Computed values

Q: What does r2SCAN give for B1 AlN (at 15 gigapascals)?
A: The theoretical smallest direct gap is 7.382 eV.
When AlN (F-43m) is measured, the smallest direct gap is 5.93 eV (film, spectroscopic ellipsometry).

Q: What does HSE06+D3(BJ) give for TiPtSSe3 in Pm (+0.75% biaxial strain in the (100) plane)?
A: The theoretical smallest direct gap is 0.709 eV, the energy relative to the unstrained cell is 1.050 meV/atom and the mean in-plane stress, positive in tension is 1.294 GPa.

Task: estimate the HSEsol result for ordered MgSe₀.₅Te₀.₅ in R3̄m, no. 166.
Answer: theoretical smallest direct gap 2.044 eV

Q: What does TPSSh give for AlGa₂PAs₂ in I4̄m2, no. 119 (ε = +3% along [100], all other strain components zero)?
A: The theoretical smallest direct gap is 1.759 eV.

Q: What does B1WC give for HfO₂ (hafnium oxide) in P4₂/nmc, no. 137 (ε_biax = -1.5% in the (110) plane)?
A: The theoretical smallest direct gap is 6.134 eV.
In the lab, unstrained HfO2 (monoclinic, P21/c) shows a smallest direct gap of 5.61 eV (powder, 300 K, diffuse reflectance).

Task: estimate the HSE06 result for CsGeTlCl6 in P312.
Answer: theoretical smallest direct gap 2.670 eV

Q: What does HSE06 give for BeZnTe2 in P-4m2 (+1.6% uniaxial strain along [110])?
A: The theoretical smallest direct gap is 2.784 eV.

Q: What does vdW-DF3-opt2 give for Cs2H2FBr3 in Fmm2 (on the lattice of Cs2H2FCl3)?
A: The theoretical smallest direct gap is 3.922 eV.

Task: estimate the r²SCAN+D3(BJ) result for Zn₂SnSiAs₄ in I4̄, no. 82.
Answer: theoretical smallest direct gap 1.076 eV

Task: estimate the HSE06 result for Cd₂Zn₃Se₄Te in Imm2, no. 44 (lattice parameters set to Mg₂Zn₃Se₄Te values).
Answer: theoretical smallest direct gap 1.630 eV

Q: What does HSE12 give for RbNaMgO2 in C2/c (at 20 GPa)?
A: The theoretical smallest direct gap is 6.162 eV.

Q: What does r²SCAN-L give for NaTlSe₂ (sodium thallium selenide) in R3m, no. 160?
A: The theoretical smallest direct gap is 0.263 eV.